{"compound": "In4YN5", "space_group": "No. 87", "system": "+1.5% biaxial strain in the (001) plane, other dimensions held", "method": "r²SCAN", "computed lowest direct band-gap energy E_dir [eV]": 0.965}
{"compound": "ordered Mg0.5Zn0.5O", "space_group": "No. 8", "system": "+1.5% uniaxial strain along [001]", "method": "PW91", "computed lowest direct band-gap energy E_dir [eV]": 1.942, "experiment": "Mg0.5Zn0.5O (alloy, P63mc): band gap 4.5 eV (film)"}